Computed values

Ga4PBi2Sb in I-42m, no. 121 / HSE06 hybrid DFT / calculated E_gap: 0.00 eV
Ba2ZrSnO6 in P4/mmm, no. 123 / GGA-PBE / calculated E_gap: 2.06 eV; vs experiment: BaZr0.5Sn0.5O3 (alloy, Pm-3m): band gap 4.2 eV (UV-vis diffuse reflectance at room temperature)
AlIn3N4 in P3m1, no. 156 / GGA-PBE / calculated E_gap: 0.19 eV
Ga6Te3Se2S, atomically thin sheet / PBE+D3 / calculated E_gap: 1.15 eV
GaAlPSb(11-20) surface in P3m1, no. 156, 6.1 Å thick film / GGA-PBE / calculated E_gap: 0.53 eV
wurtzite zinc oxide(10-10) surface in P63mc, no. 186, 11.4 Å thick film / WC / calculated E_gap: 0.86 eV; vs experiment: bulk ZnO (wurtzite, P63mc): band gap 3.37 eV (bulk)
ScZnInO4 in R3m / GGA-PBE / calculated E_gap: 1.79 eV
argutite (germanium dioxide), (001) slab, 11.6 Å thick film / HSE06@PBE / calculated E_gap: 2.43 eV; vs experiment: bulk GeO2 (rutile, P42/mnm): band gap 4.6 eV (single crystal, spectroscopic ellipsometry)
HfZrSi2O8 in I-4m2, no. 119 / HSE06 hybrid DFT / calculated E_gap: 6.65 eV
Cu2InAlO4(11-20) surface in P-3m1, no. 164, 4.6 Å thick film / PBEsol+U / calculated E_gap: 0.61 eV
Sr4Mg2P3Cl3 in C2/m, no. 12 / r2SCAN meta-GGA / calculated E_gap: 0.28 eV
NbWC2(110) surface in P4/mmm, no. 123, 4.4 Å thick film / GGA-PBEsol / calculated E_gap: 0.00 eV
Al4PAs2Sb(11-20) surface in R3m, no. 160, 8.1 Å thick film / GGA-PBEsol / calculated E_gap: 0.84 eV
CaMgCo4O8 in Amm2, no. 38 / r2SCAN+rVV10 / calculated E_gap: 1.00 eV
PbSnO2 in P4/nmm, no. 129, atomically thin sheet, N = 5 layers / HSE06@PBE / calculated E_gap: 1.26 eV
CsCNO(100) surface in Pnma, no. 62, 7.8 Å thick film / HSE06@PBE / calculated E_gap: 5.65 eV
palladium(001) surface in Fm-3m, no. 225, 21.3 Å thick film / rVV10 / calculated E_gap: 0.00 eV; vs experiment: bulk Pd (Fm-3m): band gap 0 eV (a metal, no gap)
SnGe(110) surface in F-43m, no. 216, hydrogen-terminated film, 4.4 Å thick / GGA-PBE / calculated E_gap: 1.40 eV
Sn2CGe in P3m1, no. 156 / GGA-PBEsol / calculated E_gap: 0.00 eV
Mo2S3Se, atomically thin sheet / GFN1-xTB (tight binding) / calculated E_gap: 1.25 eV
SnSiC2 in P-4m2, no. 115 / GW (G₀W₀@PBE) / calculated E_gap: 1.68 eV
TiNb2CN2(010) surface in Imm2, no. 44, 8.7 Å thick film / GGA-PBE / calculated E_gap: 0.00 eV
antimony tribromide in C2/m, no. 12, atomically thin sheet, 1 layer thick / GLLB-SC / calculated E_gap: 3.99 eV
rock-salt LiCl in Fm-3m / AM05 / calculated E_gap: 6.34 eV; vs experiment: band gap 9.5 eV (NaCl structure, approximate value)
AlSb, (110) film, about 9 Å thick, with P for the outermost Sb / GGA-PBEsol / calculated E_gap: 0.69 eV
NbMoAs2(010) surface in P21/m, no. 11, 5.2 Å thick film / GGA-PBE / calculated E_gap: 0.00 eV
Bi2Sb2Se3Te3 in C2/m, no. 12, atomically thin sheet, N = 2 layers / HSE06 hybrid DFT / calculated E_gap: 0.63 eV
H4FeMnO4 in P2/m, no. 10, atomically thin sheet, 1 layer thick / HSE06 hybrid DFT (remark: not the ground state) / calculated E_gap: 1.67 eV
ZrHfTi2O8 in P2, no. 3 / PBE+U / calculated E_gap: 2.98 eV
1T-tin diselenide in P-3m1, no. 164, atomically thin sheet, 1 layer thick / HSEsol / calculated E_gap: 1.39 eV; vs experiment: SnSe2 (P-3m1): band gap 1.0 eV (n-type)
CuInO2 in R3m, (11-20) surface, 3.5 Å film / GGA-PBEsol / calculated E_gap: 0.82 eV
SrPd3Pt2 in Cmmm, no. 65 / r2SCAN+rVV10 / calculated E_gap: 0.00 eV